Simulation summary

Formula & Symmetry & Method & Remark & Highest phonon wavenumber at q = 0 (without LO–TO splitting) [1/cm] & experimental value \\
\hline
KCaBe2(BO3)2F & P-31c & r2SCAN & without LO-TO splitting & 1270 & - \\
Y3InO6 & Cmc21 & r2SCAN & without LO-TO splitting & 617 & - \\
Bi2Te3 & C2/m, #12 & r²SCAN+rVV10 & has imaginary modes; without LO-TO splitting & 145 & Bi2Te3 (R-3m): highest zone-centre phonon 137.6 cm⁻¹ (4 K, Raman scattering) \\
VMgF5 & C2/c, #15 & r²SCAN+U & has imaginary modes; without LO-TO splitting & 645 & - \\
BaSr2CuF8 & P-1 & r2SCAN & without LO-TO splitting & 492 & - \\
HgAg2GeTe2Se2 & C2, #5 & r²SCAN+rVV10 & without LO-TO splitting & 266 & - \\
CoTmCsS3 & Cmcm, #63 & r²SCAN+rVV10 & without LO-TO splitting & 337 & - \\
tetragonal PdO & P42/mmc & r2SCAN & without LO-TO splitting & 606 & highest zone-centre phonon 651 cm⁻¹ (single crystal, polarized Raman scattering) \\
Re2KO4F7 & P2/c, #13 & r²SCAN+rVV10 & without LO-TO splitting & 1069 & - \\
BaCuSb & P63/mmc & r²SCAN+rVV10 & without LO-TO splitting & 168 & - \\
B8 AlP & - & r2SCAN & without LO-TO splitting & 458 & - \\
RuNa3H7 & P42/mnm, #136 & r2SCAN & without LO-TO splitting & 2084 & - \\
BaMgCo2F8 & P-1 & r²SCAN+U & without LO-TO splitting & 501 & - \\
CuNa2As & Cmcm, #63 & r2SCAN & without LO-TO splitting & 296 & - \\
SnAg2BaSe2S2 & C2, #5 & r²SCAN+rVV10 & without LO-TO splitting & 344 & - \\
TaS5 & P21/m, #11 & r²SCAN+rVV10 & has imaginary modes; without LO-TO splitting & 531 & - \\